Simulation summary

With BEEF-vdW, we obtain for tetragonal intermetallic Ba₂MgAu (P4/mmm) a calculated electronic band gap of 0.0 eV.
Calculations on hexagonal intermetallic MoCu₂ (P6/mmm) with MACE-MPA-0 (machine-learned potential) yield a bulk modulus B0 of 211 GPa.
With TPSSh, we obtain for monoclinic potassium rubidium thallium oxide KRbTl₂O₂ (Cm) (-2.4% biaxial strain in the (010) plane) a calculated electronic band gap of 1.8 eV.
Calculations on tetragonal vanadium thallium fluoride VTl₂F₄ (I4/mmm) (+1.6% biaxial strain in the (001) plane) with r²SCAN yield a relative change in the (001) interplanar spacing of -1.460 %.
Calculations on Ag2ZnO2 (Ibam) with PBEsol yield a V/N of 17 Å^3/atom.
With DD-r2SCANH, we obtain for orthorhombic Al₃PSb₂ (Imm2) a calculated electronic band gap of 1.5 eV.
Calculations on MgHg3SeTe3 (R3m) (+0.8% biaxial strain in the (0001) plane) with PBEsol (remark: without LO-TO splitting) yield a highest phonon wavenumber at q = 0 (without LO–TO splitting) of 252 cm⁻¹.
Calculations on rhombohedral perovskite AlLaO₃ (-0.8% uniaxial strain along [0001]) with PET-OMAD-S (machine-learned potential) yield a V/N of 11 Å^3/atom. As measured, unstrained AlLaO3 (R-3c) has a volume of 10.85 Å³/atom (diffraction).
Calculations on tetragonal Ge₂HfO₈Si (I4̄m2) with r²SCAN yield a V/N of 11 Å^3/atom.
Calculations on rhombohedral ordered InP₀.₂₅Sb₀.₇₅ (R3m) with PBEsol yield a V/N of 32 Å^3/atom.
With PBEsol, we obtain for monoclinic BrCsF₂Sn (Cm) (+1.5% uniaxial strain along [010]) a length of lattice vector a of 7.007 Å, a b-axis lattice constant of 7.239 Å, a lattice parameter c of 6.003 Å, a ρ_calc of 4.088 g/cm^3, a mean nearest-neighbour distance of 2.407 Å and a minimum distance from Sn to its nearest neighbors of 2.059 Å.
With PET-MAD-S 1.6 (machine-learned potential), we obtain for ScHfN2 (R-3m) a bulk modulus B0 of 221 GPa.